Simulation summary

As1 Cr1 O4 [P2_1/c, #14] / r²SCAN / formation energy -1.79 eV/atom; vs measured: As1 Cr1 O4 (phase not stated): formation enthalpy -1062.1 kJ/mol (298.15 K)
intermetallic Li5CaYbBi3 [I4mm, #107] / Slack's formula on r2SCAN's elastic constants / κ_L (Slack, 300 K) 4.6 W/mK
BaFe5O7 (barium iron oxide) [P1, #1] / r2SCAN+U / maximum on-site magnetic moment 3.68 μ_B / volume magnetization μ_0M 0.28 T / ferromagnetic stabilization energy relative to the lowest competing magnetic order -88 meV per magnetic atom
Br1 H1 O1 V1 [I4_1md, #109] / r2SCAN+U / maximum on-site magnetic moment 2.29 μ_B / volume magnetization μ_0M 0.00 T / ferromagnetic stabilization energy relative to the lowest competing magnetic order -25.2 meV per magnetic atom
Bi2HgTe3 (bismuth mercury telluride) [P-3m1, #164] / r2SCAN+rVV10 / formation energy -0.19 eV/atom
Ra2AgReO6 (radium silver rhenium oxide) [Fm-3m, #225] / r²SCAN / calculated density 8.97 g cm⁻³ / signed distance to the hull of all other phases (positive above) -16 meV/atom / E_coh per atom 5.20 eV/atom
Sr2CoGaO5 [P1] / r2SCAN+U / maximum on-site magnetic moment 2.82 μ_B
Cu2 I1 O6 [P4_2/mnm, #136] / r2SCAN+rVV10 / net magnetization 0.00 μB/atom
B1 Br1 Mg3 O4 [R3m, #160] / PBE / formation energy -2.27 eV/atom
La2O2Se [I4/mmm] / PBE / calculated minimum direct energy gap 2.55 eV
Au2PbP2 (gold lead phosphide) [Cmcm, #63] / r2SCAN+rVV10 / K_0 98 GPa
intermetallic Zr3Pd [I-42m, #121] / r²SCAN / net magnetization 0.00 μB/atom
Ca3La2Si10 (calcium lanthanum silicide) [R-3m, #166] / r²SCAN / net magnetization 0.00 μB/atom
Na4SrP2 [R-3m], gap: HSE06, wavelength: 589, thickness: 500 / r²SCAN / calculated Kane energy at the minimum direct band gap 3.45 eV
bixbyite Sc2O3 / r²SCAN / formation energy -3.86 eV/atom; vs measured: formation enthalpy -1908 kJ/mol (298 K, Kubaschewski thermochemical tables)
hexagonal Ge2Sb2Te5 [P-3m1] / r2SCAN+rVV10 / calculated density 6.34 g cm⁻³ / E_coh per atom 3.00 eV/atom; vs measured: density 6.35 g/cm³ (trigonal, single crystal, X-ray density)